Computed values

We ran r2SCAN on monoclinic BeRe8Ca2B7 (No. 8) and found that its ΔE vs. competing phases is 48 meV per atom and its DOS at the Fermi level is 0.37 per eV per atom.
When the (013) surface of MnRuSn (Pnma) is calculated with r2SCAN, the WF is 4.49 eV.
We ran r²SCAN, averaged at 300 K, over all directions on tetragonal Ag2KSbS4 (No. 121) and found that its average hole effective mass is 0.68 m₀.
We ran r2SCAN on orthorhombic Gd2SrO4 (No. 62) and found that its bulk modulus is 107 GPa.
When tetragonal HgTl2S4 (No. 121) is calculated with r²SCAN+rVV10, the calculated E_gap is 0.49 eV.
When CoGa2O4 (Fd-3m) (temperature: 300) is calculated with Boltzmann equation in the hybrid HSE06, the average phonon broadening relative to mode frequency at 300 K from the BTE with the HSE06 hybrid functional is 1.57 % and the proportion of lattice thermal conductivity due to interband phonon tunnelling at 300 K (Boltzmann transport, HSE06) is 3.55 %.
When tetragonal NbZrTe (No. 129) is calculated with r²SCAN+D4, the magnetization M is 0.00 μB per atom.
When B8 BeSe is calculated with r2SCAN, the volume is 14.8 Å³ per atom.
When orthorhombic Cs2TeSe2 (No. 36) is calculated with DD-r²SCANH with spin-orbit coupling, the DD-r²SCANH direct–fundamental gap difference Eg,dir − Eg is 0.04 eV.
When Sr3BiN (P63/mmc) (temperature: 600, bands: hse06, carriers: holes, doping: 19) is calculated with strained cells' stresses (r²SCAN+rVV10), the longitudinal elastic stiffness given to AMSET is 87 GPa.
When rhombohedral BeSi2C2 (No. 160) is calculated with HSE06, the calculated E_gap is 0.66 eV.
When monoclinic AlGa2O4 (No. 12) is calculated with r2SCAN, the bulk modulus is 102 GPa.
When monoclinic BaBr2O6 (No. 15) is calculated with r2SCAN, the crystal density is 3.99 g cm⁻³ and the cohesive energy per atom is 3.16 eV per atom.
When 2H-WSe2 is calculated with HSE06, the calculated direct gap Eg^dir is 2.00 eV. In the lab, it shows a smallest direct gap of 1.69 eV (0 K, reflectance of the A exciton).
We ran r²SCAN+rVV10 on the (0001) surface of In2C3Te3 (P-3m1) and found that its surface energy is 0.13 J/m2.
When hexagonal Nb3Ag2S5F (No. 185) (carriers: both) is calculated with HSE06 with spin-orbit coupling where it matters, averaged at 300 K, over all directions, the avg. mh* at the HSE06 level is 0.64 m₀.
When the hexagonal ordered Hf0.25Ti0.75(30-31) surface (No. 194) is calculated with r2SCAN, the WF is 3.87 eV.
When tetragonal ordered In0.2Al0.8P (No. 82) is calculated with ensemble Monte Carlo (on r²SCAN's valleys corrected by HSE06), the drop in electron drift velocity from its peak to its value at twice the peak field is 14 %, the electron peak velocity v_peak is 1.31 10⁷ cm/s, the E-field to attain 90% of max. electron velocity is 66 kV/cm, the Monte Carlo electron mobility along the field is 480 cm² V⁻¹ s⁻¹, the ensemble-averaged electron energy at a field strength of 100 kV/cm is 0.155 eV and the average electron transit velocity for the first 50 nm traveled in a 100 kV/cm field is 1.33 10⁷ cm/s.
We ran r²SCAN+rVV10 on tetragonal SnAuBeCuTe4 (No. 82) (temperature: 300) (remark: without scattering by electrons) and found that its κL along the highest-κ direction at 300 K (r2SCAN, BTE) is 1.75 W/(m K), its isotropic average of the lattice thermal conductivity tensor at 300 K without isotopic disorder (phonon Boltzmann equation, r2SCAN meta-GGA) is 1.65 W/(m K), its BTE-calculated LTC along the a axis at 300 K using r2SCAN is 1.75 W/(m K), its lattice thermal conductivity along the b axis at 300 K (BTE, r2SCAN) is 1.75 W/(m K) and its κph ∥ c (300 K, BTE, r2SCAN) is 1.41 W/(m K).
We ran r2SCAN on orthorhombic AlMg (No. 51) and found that its crystal density is 2.26 g cm⁻³, its ΔE vs. competing phases is 36 meV per atom, its cohesive energy per atom is 2.63 eV per atom and its DOS at the Fermi level is 0.35 per eV per atom.
When rhombohedral Sb2Se2S (No. 160) is calculated with r²SCAN+rVV10, the volume is 26.2 Å³ per atom.
When hexagonal NbInS2 (No. 187) is calculated with r2SCAN, the E_f is -1.04 eV per atom.
We ran r2SCAN on the cubic Al2Sc6N(111) surface (No. 225) and found that its surface energy is 1.29 J/m2.
We ran HSE06 with spin-orbit coupling where it matters, at 300 K on orthorhombic ZrNF (No. 59) and found that its m*_DOS,h (HSE06) is 1.72 m₀.